compound & symmetry & expt. & method & result \\
\hline
AgAlBe3Te5 & P1 & - & HSE06 & total magnetic moment per atom 0.00 μB per atom \\
rhombohedral Ag$_{2}$SnTe$_{2}$ & R$\bar{3}$m & - & HSEsol & ΔE$_{f}$ -0.16 eV atom⁻¹ \\
monoclinic Ca$_{2}$VWO$_{6}$ & P2$_{1}$/c & - & r2SCAN & cell volume per atom 11.5 Å3/atom \\
orthorhombic GdCrB$_{4}$ & Cmmm & - & r2SCAN & cell volume per atom 10.0 Å3/atom \\
Ti3TlN & Pm-3m & - & r2SCAN & total magnetic moment per atom 0.00 μB per atom \\
hexagonal Sc$_{3}$Ni$_{2}$Al$_{4}$ & P$\bar{6}$ & - & r2SCAN & ΔE$_{f}$ -0.63 eV atom⁻¹ \\
ZrIrP & Pnma & - & PBE & ΔE$_{f}$ -1.18 eV atom⁻¹ \\
wurtzite magnesium sulphide & - & MgS (Fm-3m): volume = 17.61 Å³/atom (diffraction) & r2SCAN & cell volume per atom 22.7 Å3/atom \\
TlCuMnO2 & Ima2 & - & r2SCAN & maximum altermagnetic splitting ΔE$_{max}$ 0.31 eV; average altermagnetic (AM) splitting of opposite-spin bands 0.052 eV; stabilization energy of the best altermagnetic state over the best non-altermagnetic state 27.0 meV per magnetic atom \\
orthorhombic Li$_{2}$B$_{2}$S$_{5}$ & Fmm2 & - & r2SCAN & ρ 1.78 g cm⁻³; cohesive energy 4.19 eV atom⁻¹ \\
orthorhombic ordered Ge$_{0.5}$Si$_{0.5}$F$_{4}$ & Amm2 & - & r2SCAN+D4 & computed VBM–CBM gap 7.04 eV \\
K2NiF4-type K$_{2}$FeF$_{4}$ & - & - & HSE06 & computed VBM–CBM gap 3.60 eV \\